DFT results

At the PET-OMat-S+D3(BJ) (machine-learned potential) level, β-InSe (P63/mmc, no. 194) (+2% uniaxial strain along [1-100]) (remark: without LO-TO splitting) shows a highest zone-center phonon frequency of 219 cm-1. Experiment gives unstrained InSe (P63/mmc) a highest zone-centre phonon of 227 cm⁻¹ (micro-Raman at room temperature).

At the DFT-PBEsol level, MoRu7 (P-6m2, no. 187) shows a bulk modulus of 336 GPa.

At the PBEsol+D3(BJ)+U level, Mg2Cd3ZnO6 (C2) (remark: doubtful) shows a hole mass (harmonic mean over directions) of 1.047 m_e.

According to PBEsol+SOC, ScZrCoZn (P4mm) (+3% shear strain between [001] and [100]) has a net magnetic moment of 0.14 μB/atom.

According to DFT (LDA), InAlN2 (Pmn21) (-0.8% uniaxial strain along [010]) has a calculated smallest direct gap of 1.240 eV. When Al0.5In0.5N (alloy, wurtzite, P63mc) is measured, the optical gap is 2.56 eV (film, sputtered on sapphire, degenerate n-type 10^20-10^21 cm-3, Burstein-Moss shifted).

At the PBEsol+SOC level, Cs2CoCl4F2 (I4/mmm, no. 139) shows a net magnetic moment of 0.11 μB/atom.

At the DFT-PBEsol level, HgPb3Se3Te (R3m, no. 160) (at 8 GPa) shows a volume of 23.5 Å³/atom.

According to r2SCAN+rVV10, Ta2N (P63/mmc, no. 194) has a volume of 13.3 Å³/atom.

At the hybrid DFT (HSE06) level, HfTiMoNi (P4mm, no. 99) shows a volume of 15.9 Å³/atom.

According to DFT (r2SCAN), CuNbO3 (R-3, no. 148) (remark: doubtful) has a hole mass (harmonic mean over directions) of 4.714 m_e.

At the DFT (r2SCAN) level, CoIr7 (Fm-3m, no. 225) (remark: without LO-TO splitting) shows a highest zone-center phonon frequency of 208 cm-1.

According to DFT (LDA), Ba3SSe2 (P-3m1, no. 164) has an elastic constant C13 of 34.82 GPa, an elastic constant C33 of 68.16 GPa, an elastic constant C44 of 36.86 GPa, a Poisson's ratio (Hill average) of 0.265, a longitudinal speed of sound in a polycrystal of 3.998 km/s and a transverse speed of sound in a polycrystal of 2.261 km/s.